DFT results

## sodium fluorotitanate (P-31m, No. 162)
DD-r²SCANH results
computed E_g (direct): 10.67 eV

## CrCu5 (Cmmm, No. 65), with the lattice vectors of CrPt5
PBEsol results
magnetization M: 0.70 μ_B/atom

## CaTl2I4 (C2/m, No. 12)
HSE06 results
remark: doubtful: it includes the strain energy of another functional's geometry
ΔH_f: -1.23 eV atom⁻¹

## calcium thiogallate (I4/m, No. 87)
PBEsol results
remark: doubtful
m_h* (harmonic average over directions): 0.787 m₀

## Zr4TiC2Se (P-6m2, No. 187)
MACE-MPA-0 (machine-learned potential) results
volume: 17.1 Å3/atom

## MnGa4 (Im-3m, No. 229), -1% (110) biaxial strain
PBEsol results
remark: not the ground state
D(E) averaged from about 0.2 eV below to about 0.2 eV above E_F: 0.444 states/eV per atom
spin polarization near E_F: 43.74 %
highest spin magnetic moment among all atomic sites: 0.566 μ_B
magnetocrystalline anisotropy per atom (positive favours an easy axis over an easy plane): 0.000 meV/atom
magneto-crystalline anisotropy energy (MAE) per volume (positive values favour an easy axis): -0.002 MJ/m³
m_L (most magnetic element): -0.005 μ_B
observed: unstrained MnGa4 (cubic PtHg4 type, Im-3m): ordered moment 0.8 μB (for Mn, 1.5 K, neutron powder diffraction)

## cubic BaFeO3 (Pm-3m, No. 221), [001] axis strained by +2.4%, remaining dimensions unchanged
LDA results
D(E) averaged from about 0.2 eV below to about 0.2 eV above E_F: 0.238 states/eV per atom
spin polarization near E_F: -16.59 %
highest spin magnetic moment among all atomic sites: 2.891 μ_B

## Sr4Al5La (P4/mmm)
SOGGA results
volume: 28.5 Å3/atom